Calculated properties

## ordered In0.5Ga0.5P in P-4m2
r²SCAN results
theoretical density: 4.472 g/cm^3
average nearest-neighbor distance: 2.441 Å
lattice constant a: 4.004 Å
c-axis length: 11.42 Å
average distance from the Ga site to its 4 nearest neighbors: 2.393 Å

## high quartz (silica), under biaxial strain of -2% in the (0001) plane
Tersoff (force field) results
V/N: 14 Å³/atom
lab value: unstrained SiO2 (P6222): volume 13.23 Å³/atom (diffraction)

## tungsten ditelluride (WTe2), nanosheet, in-plane uniaxial ε = +1%, ⊥ shortest lattice translation
PBE results
work function φ: 4.4 eV

## NaAsSeTe in P3m1
PBEsol results
theoretical density: 3.831 g/cm^3
average nearest-neighbor distance: 2.648 Å
lattice constant a: 4.613 Å
c-axis length: 7.162 Å
average distance from the As site to its 4 nearest neighbors: 2.655 Å